Simulation summary

formula	symmetry	experiment	method	remark	formation energy [eV atom⁻¹]
LiScZrCoCu2Al3	#6	-	DFT-LDA	doubtful: it includes the strain energy of another functional's geometry	-0.35
ZnSnAsSb	#24	-	GGA-PBEsol	-	-0.06
Ag2Cu7Al3	Imm2	-	DFT-LDA	doubtful: it includes the strain energy of another functional's geometry	-0.15
ZnCd3Hg2S4Se2	#1	-	PBEsol+D3(BJ)	doubtful: it includes the strain energy of another functional's geometry	-0.47
Ag5Al	#164	-	SCAN+rVV10	doubtful: it includes the strain energy of another functional's geometry	-0.04
Cd2SnPbPAs3	#1	-	HSE06 hybrid DFT	-	-0.10
Lu5ScIrO12	#1	-	mBEEF	doubtful: it includes the strain energy of another functional's geometry	-3.18
Ca4Cd3AuZn8	#8	-	GGA-PBEsol	-	-0.28
Be2SnSiSb2As2	#1	-	MS1	-	-0.08
HfZrTiTe3Se3	#8	-	SevenNet-0 (machine-learned potential)	doubtful: it includes the strain energy of another functional's geometry	-1.05
LaY4Au5	#123	-	TM	doubtful: it includes the strain energy of another functional's geometry	-0.74
TiMo2S6	Cm	-	DFT-LDA	doubtful: it includes the strain energy of another functional's geometry	-1.16
WNiSi	#62	-	r2SCAN+rVV10	doubtful: it includes the strain energy of another functional's geometry	-0.36
MgCdSeTe	I212121	-	r2SCAN meta-GGA	-	-0.95
NbMo5CN5	#6	-	HSE06 hybrid DFT	-	-0.44
SrCa2In4O9	#155	-	N12	-	-1.97
MnCoPtGa	#216	-	GGA-PBEsol	-	-0.34
Hf3TaS2TeSe5	Pm	-	rVV10	-	-1.15
Cu4InGaAl2S8	#38	-	PBEsol+D3(BJ)	doubtful: it includes the strain energy of another functional's geometry	-0.72
CuRu2PtZn	#15	-	HSE06 hybrid DFT	-	0.07
Hf3TiMn3Ir	#47	-	SevenNet-0 (machine-learned potential)	-	-0.45
Pb4Si4Ge3C5	#44	-	vdW-DF2	-	0.57
HfTi2N2	Immm	-	r2SCAN+SOC	doubtful: it includes the strain energy of another functional's geometry	-1.68
FePd3	I4/mmm	FePd3 (Pm-3m): formation enthalpy = -63.99 kJ/mol (high-temperature direct synthesis calorimetry)	GGA-PBEsol	-	-0.08
Ti4Nb2CN5	#12	-	HSE06 hybrid DFT	doubtful: it includes the strain energy of another functional's geometry	-1.49
Ba3CaSn2Sb4	#5	-	DFT-LDA	doubtful: it includes the strain energy of another functional's geometry	-0.85
CaRhSb2	#160	-	HSE06 hybrid DFT	doubtful: it includes the strain energy of another functional's geometry	-0.78
ordered Cd0.75Hg0.25S	#38	-	GGA-PBEsol	-	-0.51
Ga2Al2PSb3	Cm	-	GGA-PBEsol	-	-0.16
γ-MoNi3	-	-	PET-OMat-S (machine-learned potential)	-	-0.10
Ca3Mg2In3	#71	-	GGA-PBEsol	-	-0.34
PbAl2ZrO6	#164	-	MACE-MPA-0 (machine-learned potential)	-	-2.64